Simulation summary

Ba2Y2Ag2S4TeSe (Amm2)
functional: optB86b-vdW
remark: doubtful: it includes the strain energy of another functional's geometry
energy of mixing ΔE_mix (reference states: BaYAgS2Se and BaYAgS2Te, both in space group Cmcm): 5.814 meV atom⁻¹

HfNi4Cu (F-43m)
functional: GGA-PBEsol
intrinsic resistivity at 300 K: 14.2 uOhm cm

VGe2 (I4/mmm)
functional: HSE06 hybrid DFT
DOS within ~0.2 eV of E_F: 0.319 states/eV per atom
mean Fermi velocity ⟨v_F⟩: 6.533 10⁵ m/s

La3InS (Pm-3m)
functional: DFT-LDA
remark: without LO-TO splitting
maximum zone-center phonon frequency (no LO-TO splitting): 377 cm-1

Se (C2/m), at 3 GPa
functional: r2SCAN+D3(BJ)
remark: without LO-TO splitting
maximum zone-center phonon frequency (no LO-TO splitting): 388 cm-1
experimental value: Se (P3221) at ambient pressure: highest zone-centre phonon 237 cm⁻¹ (Raman-active A1 mode)

NaSr2AcTe4 (P2/m)
functional: MS-B86bl
CBM effective mass: 0.42 m_e

LaRh2Cu4 (I4/mmm)
functional: GGA-PBEsol
formation energy: -0.17 eV/atom

PdTeSe (P21/c), +1.6% uniaxial strain along [010], other dimensions held
functional: r2SCAN+rVV10
remark: without LO-TO splitting
maximum zone-center phonon frequency (no LO-TO splitting): 226 cm-1